Simulation summary

1. Br1 F3 Rb2 in C2/m, no. 12: r2SCAN+rVV10 mean atomic volume 22.7 A^3/atom
2. BaMg<sub>2</sub>CoH<sub>8</sub> (barium magnesium cobalt hydride) in R-3m, no. 166: r2SCAN+rVV10 mean atomic volume 9.9 A^3/atom
3. Ti<sub>2</sub>MnB<sub>2</sub> (titanium manganese boride) in P4/mbm, no. 127: r²SCAN mean atomic volume 10.3 A^3/atom
4. Bi1 I1 Se1 in Pnma, no. 62: r2SCAN+rVV10 mean atomic volume 33.0 A^3/atom [expt.: volume = 32.34 Å³/atom (293 K, diffraction)]
5. Li<sub>9</sub>Al<sub>4</sub>Sn<sub>5</sub> intermetallic in P-3m1, no. 164: r²SCAN mean atomic volume 19.3 A^3/atom
6. B6 O13 Zn4 in I-43m, no. 217: r2SCAN+rVV10 mean atomic volume 9.0 A^3/atom [expt.: volume = 9.07 Å³/atom (140 K, diffraction)]
7. tetragonal Rb<sub>2</sub>TeBr<sub>6</sub> in I4/m, no. 87: r2SCAN+rVV10 mean atomic volume 34.1 A^3/atom
8. PdB (palladium boride) in Fm-3m, no. 225: r²SCAN mean atomic volume 11.2 A^3/atom
9. Cl5 F3 Sr4 in Pm, no. 6: r²SCAN mean atomic volume 21.6 A^3/atom
10. Cl1 O3 P1 in P2<sub>1</sub>, no. 4: r2SCAN+rVV10 mean atomic volume 15.4 A^3/atom
11. ThGeTe in P4/nmm: r²SCAN mean atomic volume 27.6 A^3/atom
12. MoO<sub>3</sub>·H<sub>2</sub>O in P2<sub>1</sub>, no. 4: GGA-PBEsol mean atomic volume 10.5 A^3/atom
13. SrNb<sub>6</sub>O (strontium niobium oxide) in P4/nmm, no. 129: r2SCAN+rVV10 mean atomic volume 17.9 A^3/atom
14. cesium cadmium fluoride in P63/mmc, hexagonal: r²SCAN mean atomic volume 21.6 A^3/atom
15. Sc<sub>4</sub>Ru<sub>3</sub>Cl<sub>2</sub> (scandium ruthenium chloride) in I4/mmm, no. 139: r2SCAN+rVV10 mean atomic volume 17.7 A^3/atom
16. Li1 O6 Sb1 W1 in Pbcn, no. 60: r2SCAN+D4 mean atomic volume 11.0 A^3/atom